DFT results

SiO₂ (Ima2), +2% equibiaxial strain in (001) by PBEsol → energy relative to the unstrained cell 4.486 meV/atom, mean in-plane stress, positive in tension 2.384 GPa
GaCuO₂ (R3m) by SevenNet-0 (machine-learned potential) → elastic constant C44 17.06 GPa
MoNbTaP₃ (R3), +1.6% equibiaxial strain in (101̄0) by SevenNet-0 (machine-learned potential) → energy relative to the unstrained cell 7.114 meV/atom, mean in-plane stress, positive in tension 4.545 GPa
Sn₂LaKO₆ (I4̄2m) by PBE → density 6.181 g/cm³, mean distance to the nearest neighbour 2.193 Å, lattice constant a 5.730 Å, lattice constant c 8.368 Å, mean distance from the K site to its 8 nearest neighbours 2.809 Å
AuPd (Imm2) by PBE → energy relative to the P4/nmm order -24.67 meV/atom
zinc-blende SiC by PBE0@PBE → calculated smallest direct gap 6.385 eV [expt.: smallest direct gap 6.0 eV (cubic, 300 K)]
Cd₄Hg₂Se₃Te₃ (P3m1) by PBEsol (remark: doubtful) → shear modulus (Hill average) 12.63 GPa, Young's modulus (Hill average) 34.70 GPa, elastic constant C11 62.44 GPa, elastic constant C12 41.42 GPa, elastic constant C13 32.33 GPa, elastic constant C33 74.98 GPa
ordered Zn₀.₅Hg₀.₅I₂ (P4̄m2), uniaxial [100] strain of -1.6% by r2SCAN+rVV10 → energy relative to the unstrained cell 1.062 meV/atom, uniaxial stress, positive in tension -0.569 GPa
CoCdF₄ (Cmmm), magnetic moments reversed on every other (001) plane by PBEsol → largest spin moment on one atom 2.525 μB, energy relative to the ferromagnetic start -9.44 meV per Co atom
TaYBr₇F (P1) by SevenNet-l3i5+D3(BJ) (machine-learned potential) (remark: without LO-TO splitting) → highest zone-center phonon frequency 439 cm⁻¹
Ni₄PdCoFe₂ (Pmmm), -2.25% strain along [010], no Poisson relaxation by PBEsol → density of states within about 0.2 eV of the Fermi level 0.690 states/eV per atom, spin polarisation near the Fermi level -57.38 %, largest spin moment on one atom 2.814 μB, energy relative to the unstrained cell 5.962 meV/atom, uniaxial stress, positive in tension -7.776 GPa
Cu₂AgAu (P4/mmm) by EAM (force field) (remark: without LO-TO splitting) → highest zone-center phonon frequency 209 cm⁻¹
ordered Hg₀.₂₅Zn₀.₇₅S (P3m1) by Stillinger-Weber (force field) → volume 21 Å³ per atom
RbCsFCl (P4mm), uniaxial [110] strain of +0.5% by SevenNet-l3i5 (machine-learned potential) → volume 36 Å³ per atom
LiHV₂O₆ (R3), at 1.5 GPa by mBJ → calculated smallest direct gap 2.859 eV
Si2N2O (Cmc21), -1.2% biaxial strain in the (010) plane by PBEsol → lattice constant a 8.824 Å, lattice constant b 5.551 Å, lattice constant c 4.809 Å, density 2.825 g/cm³, mean distance to the nearest neighbour 1.664 Å, shortest distance from Si to its first shell of neighbours 1.628 Å [expt.: Si2N2O (Cmc21): a = 8.871, b = 5.491, c = 4.85 Å (diffraction, on the paper's own axes); unstrained Si2N2O (sinoite, Cmc21): density 2.84 g/cm³ (calculated from X-ray cell)]
VNbO₅ (Pnma), +1.2% equibiaxial strain in (001) by PBEsol → longest distance from V to its first shell of neighbours 1.747 Å, strain normal to the (001) plane -1.459 %
siderite (FeCO3) (R-3c), +1.5% uniaxial strain along [1-100] by PBEsol → volume 9 Å³ per atom [expt.: unstrained FeCO3 (R-3c): volume 9.77 Å³/atom (diffraction)]
AlV₃C₂ (P6₃/mmc), same cell size and shape as Mo₃AlC₂ by PBEsol → density of states within about 0.4 eV of the Fermi level 0.705 states/eV per atom
NbCoAl10 (R-3) by PBEsol → volume 15 Å³ per atom
ordered Si₀.₅Ge₀.₅ (P3m1), +3% equibiaxial strain in (112̄0) by HSE06 → calculated smallest direct gap 1.225 eV
monoclinic HfO₂, under biaxial strain of +2% in the (001) plane, other dimensions fixed by PBEsol → calculated band gap 3.9 eV [expt.: unstrained HfO2 (monoclinic, P21/c): band gap 5.8 eV]
PbSn₂Si (R3m), uniaxial [0001] strain of +2% by MACE-MPA-0 (machine-learned potential) → volume 33 Å³ per atom
V₄NbSi₃ (I4/mcm) by rev-vdW-DF2 → density of states within about 0.4 eV of the Fermi level 0.767 states/eV per atom
TiCoPr₂O₆ (Fm3̄m) by PET-OMat-S (machine-learned potential) → bulk modulus 161 GPa
Ni2VSb (Fm-3m) by AM05 → formation energy -0.1 eV per atom
NbSiC2 (P3m1) by PET-OMAD-S (machine-learned potential) → volume 12 Å³ per atom
LuScO₃ (P3m1), uniaxial [11̄00] strain of -2% by PBEsol → energy relative to the unstrained cell 0.415 meV/atom, uniaxial stress, positive in tension -0.843 GPa
graphite (C) (P6₃/mmc), shear strain of +1.12% between the [11̄00] and [112̄0] directions by vdW-DF-cx → lowest optical phonon at the zone centre (negative if imaginary) 53.03 cm⁻¹
hexagonal WSi₂ by PBE → lowest optical phonon at the zone centre (negative if imaginary) 150.4 cm⁻¹
PtS (P4₂/mmc), +0.5% equibiaxial strain in (100) by PBEsol (remark: without LO-TO splitting) → highest zone-center phonon frequency 469 cm⁻¹
ReMo₃S₈ (Imm2), +1.5% equibiaxial strain in (010) by rSCAN → calculated band gap 0.0 eV